Computed values

When cubic Y15ThN16 (Im-3m) is calculated with r2SCAN meta-GGA, the volume per atom is 14.8 Å^3/atom. When tetragonal Ru2Nb3O10 (P42/mnm) is calculated with r2SCANh, the volume per atom is 11.2 Å^3/atom. We ran HSE06 hybrid DFT on monoclinic ZnGaGeN3 (Cc) and found that its volume per atom is 11.4 Å^3/atom. We ran r2SCAN meta-GGA on β-YPS and found that its volume per atom is 13.0 Å^3/atom. In the lab, Y2Si2O7 (C2/m) shows a volume of 12.91 Å³/atom (100 K, diffraction). When ReIrAl3 (I41/amd) is calculated with r2SCAN meta-GGA, the volume per atom is 13.9 Å^3/atom. We ran r2SCAN meta-GGA on RaBa12O6(O2)7 (I4/mmm) and found that its volume per atom is 18.5 Å^3/atom. When monoclinic ordered TaGa2.5Al0.5 (P21) is calculated with r2SCAN+rVV10, the volume per atom is 15.4 Å^3/atom. When GdCu18In9Ga8O36 (P1) is calculated with r2SCAN meta-GGA, the volume per atom is 12.5 Å^3/atom. We ran r2SCAN meta-GGA on Hf2CN (R-3m) and found that its volume per atom is 12.1 Å^3/atom. When orthorhombic Y2ZnSe4 (Cmcm) is calculated with r2SCAN+rVV10, the volume per atom is 28.1 Å^3/atom. When monoclinic ordered Li4Ba1.5Ca1.5Si2N6 (C2) is calculated with r2SCAN+rVV10, the volume per atom is 12.1 Å^3/atom. We ran HSE06 hybrid DFT on trigonal ordered Ge0.75Si0.25O2 (P3221) and found that its volume per atom is 13.8 Å^3/atom. When cubic Cs3SbSe3 (P213) is calculated with r2SCAN+rVV10, the volume per atom is 42.0 Å^3/atom. When Cs3SbSe3 (P213) is measured, the volume is 42.44 Å³/atom (diffraction). We ran r2SCAN+rVV10 on K2Hf3Pd9As3P4 (Pm) and found that its volume per atom is 16.9 Å^3/atom. We ran r2SCAN meta-GGA on orthorhombic CaRuAl (Imma) and found that its volume per atom is 18.7 Å^3/atom. When orthorhombic CsLaNb2O7 (Pmc21) is calculated with HSE06 hybrid DFT, the volume per atom is 15.6 Å^3/atom. As measured, CsLaNb2O7 (P4/mmm) has a volume of 15.49 Å³/atom (296 K, diffraction). We ran r2SCAN+rVV10 on tetragonal thallium gallium ditelluride (TlGaTe2) (I-42d) and found that its volume per atom is 33.4 Å^3/atom. In the lab, TlGaTe2 (I4/mcm) shows a volume of 30.48 Å³/atom (diffraction). When tetragonal Ba3Sr2Sc4WO13 (P4/mmm) is calculated with r2SCAN meta-GGA, the volume per atom is 14.5 Å^3/atom. When VSi2 (I4/mmm) is calculated with r2SCAN meta-GGA, the volume per atom is 12.6 Å^3/atom. Experimentally, VSi2 (P6422) has a volume of 12.82 Å³/atom (diffraction). When tetragonal Ba11Ir4O24 (I41/a) is calculated with r2SCAN meta-GGA, the volume per atom is 16.1 Å^3/atom. When tetragonal CuAlSi2As4 (I-4) is calculated with HSE06 hybrid DFT, the volume per atom is 21.1 Å^3/atom. When cubic In32GeBi30Te (P-43m) is calculated with r2SCAN+rVV10, the volume per atom is 37.5 Å^3/atom. We ran r2SCAN meta-GGA on Fe14Si4Te5 (Cmmm) and found that its volume per atom is 15.8 Å^3/atom. We ran r2SCAN+U on orthorhombic Cs2TiCl4 (Pnma) and found that its volume per atom is 36.2 Å^3/atom. When α-quartz germanium(IV) oxide (P3221) is calculated with r2SCAN meta-GGA, the volume per atom is 13.6 Å^3/atom. As measured, it has a volume of 13.53 Å³/atom (diffraction). When triclinic Mg8PtMo15O56 (P1) is calculated with HSE06 hybrid DFT, the volume per atom is 16.5 Å^3/atom. When monoclinic ordered RhSb0.25As0.75 (Pm) is calculated with r2SCAN+rVV10, the volume per atom is 16.2 Å^3/atom. We ran r2SCAN meta-GGA on tetragonal Sr12Al14O32Te (I-4) and found that its volume per atom is 16.0 Å^3/atom. We ran r2SCAN+rVV10 on trigonal K2CaMg5Sn4Sb6O30 (P3) and found that its volume per atom is 12.4 Å^3/atom. We ran r2SCAN meta-GGA on tetragonal Sc2Ti3CN4 (I4/mmm) and found that its volume per atom is 10.3 Å^3/atom. When orthorhombic MnSn3O8 (Cmmm) is calculated with r2SCAN+rVV10, the volume per atom is 11.3 Å^3/atom. When orthorhombic Nb3Mo3TlIn2B6 (Immm) is calculated with r2SCAN+rVV10, the volume per atom is 14.1 Å^3/atom.